Calculated properties

An isolated sheet of NaSbSeTe (uniaxial Δa/a_0 = +2.4%, with a the shortest lattice vector) was studied in r²SCAN+D3(BJ), where its electron affinity equals 4.5 eV.
tetragonal Sr₂ZrSnO₆ (I4/m) (under biaxial strain of +1.5% in the (001) plane) was studied in r²SCAN+rVV10, where its computed band gap equals 4.6 eV.
Within PET-OMAD-S (machine-learned potential), LiNaBr2 (P4/mmm) is found to have a volume of 23 Å³ per atom.
Mn2TiSnO6 (R3) was studied in MACE-MPA-0 (machine-learned potential), where its bulk modulus equals 163 GPa.
Within DFT-PBEsol, rhombohedral GaBAs₂ (R3m) (under biaxial strain of +3% in the (0001) plane, other dimensions fixed) is found to have a mean in-plane stress, positive in tension of 5.633 GPa.
Within DFT-PBE, tetragonal ZrNbCN (P4mm) (ordered, space group P4mm, 33% unlike pairs) is found to have a density of states within about 0.4 eV of the Fermi level of 0.388 states/eV per atom and an energy relative to the P4mm order with 17% unlike pairs of -10.90 meV/atom.
orthorhombic HfZr₂MoO₈ (Pmm2) was studied in DFT-PBE, where its density equals 7.341 g/cm³, its mean distance to the nearest neighbour equals 2.094 Å, its lattice constant a equals 3.584 Å, its lattice constant b equals 3.585 Å, its lattice constant c equals 10.30 Å and its mean distance from the Mo site to its 4 nearest neighbours equals 2.087 Å.
Within vdW-DF-cx, orthorhombic TaTiN₂ (Amm2) is found to have a net magnetic moment of 0.0 μB per atom.
orthorhombic Ni₃Ag₃Al₂ (Pmm2) (under biaxial strain of +2% in the (001) plane) was studied in DFT-PBE, where its density of states within about 0.2 eV of the Fermi level equals 0.599 states/eV per atom, its energy relative to the unstrained cell equals 5.484 meV/atom and its mean in-plane stress, positive in tension equals 3.074 GPa.
Within AM05, rhombohedral Na₆CSe (R3̄m) is found to have a volume of 27 Å³ per atom.
trigonal ZrHf₂SSe₅ (P3m1) was studied in optB86b-vdW, where its computed band gap equals 0.3 eV.
trigonal NbWS₃Se (P3m1) (under biaxial strain of +2.4% in the (0001) plane) was studied in PBE+D3(BJ), where its strain normal to the (0001) plane equals -0.732 %.
Within rev-vdW-DF2, trigonal MnSnN₂ (P3m1) is found to have a formation energy of 0.0 eV per atom.
Within rev-vdW-DF2, trigonal SnSSe (P3m1) (ordered, space group P3m1, 10% unlike pairs) is found to have an energy relative to the P3m1 order with 40% unlike pairs of -1.525 meV/atom.
Within DFT (LDA), HP3-SiS₂ is found to have a volume of 21 Å³ per atom. In the lab, it shows a volume of 21.34 Å³/atom (diffraction).
tetragonal TaVSe₅ (I4mm) was studied in DFT-PBE, where its formation energy equals -0.2 eV per atom.
Within MACE-MPA-0 (machine-learned potential), rhombohedral InGaZnO₄ (R3m) (under biaxial strain of -1% in the (0001) plane) is found to have a volume of 12 Å³ per atom.
rhombohedral ZnSnO₃ (R32) (under biaxial strain of -3.6% in the (0001) plane) was studied in DFT (LDA), where its mean electron effective mass equals 0.17 electron masses.
Within optB86b-vdW, CuZn2ScSe4 (I-42m) (-3% biaxial strain in the (001) plane) is found to have a volume of 23 Å³ per atom.
rhombohedral HgCdO₂ (R3m) (in the HgZnO₂ lattice) was studied in SevenNet-l3i5 (machine-learned potential) (remark: without LO-TO splitting), where its highest zone-center phonon frequency equals 574 cm⁻¹.
Within DFT-PBE, PbSc2B2Se7 (R32) is found to have a mean electron effective mass of 2.36 electron masses.
Within DFT-PBE, tetragonal Cu₂HgHfS₄ (I4̄2m) (remark: without LO-TO splitting) is found to have a highest zone-center phonon frequency of 360 cm⁻¹.
Within DFT-PBEsol, MgCu2-type ZrFe₂ is found to have a volume of 14 Å³ per atom. In the lab, it shows a volume of 14.83 Å³/atom (diffraction).
Within PW91, cubic CeMg (Pm3̄m) (uniaxially strained by +1.6% along [001]) (remark: doubtful) is found to have a density of states within about 0.2 eV of the Fermi level of 3.466 states/eV per atom.
tetragonal Fe₆PtPd (P4/mmm) was studied in DFT (r2SCAN), where its net magnetic moment equals 2.3 μB per atom.
Within DFT-PBEsol, tetragonal NaLaSn₂O₆ (I4̄2m) (under biaxial strain of -2% in the (110) plane) is found to have a mean in-plane stress, positive in tension of -6.657 GPa.
Within DFT-PBEsol, monoclinic Pt₂Pd₂GeSi₃ (Pm) (uniaxially strained by -2.25% along [010]) is found to have a longest distance from Pt to its first shell of neighbours of 2.961 Å and a mean transverse strain of 0.944 %.
An isolated sheet of TaWSe₄ was studied in DFT (LDA), where its work function equals 5.6 eV.
Within revTPSS, orthorhombic HfZr₃S₈ (Cmmm) (remark: doubtful: it includes the strain energy of another functional's geometry) is found to have a formation energy of -1.3 eV per atom.
Within DFT-PBEsol, hexagonal InGaO₃ (P6₃/mmc) (uniaxially strained by +3% along [0001], zero transverse strain) is found to have an energy relative to the unstrained cell of 8.101 meV/atom and a uniaxial stress, positive in tension of 7.713 GPa.
rhombohedral ScInO₃ (R32) was studied in DFT-PBEsol (remark: without LO-TO splitting), where its highest zone-center phonon frequency equals 611 cm⁻¹.
Within SevenNet-0 (machine-learned potential), orthorhombic MgCd₂Zn₃O₆ (C222) is found to have a shear modulus (Hill average) of 31.66 GPa and a Young's modulus (Hill average) of 86.97 GPa.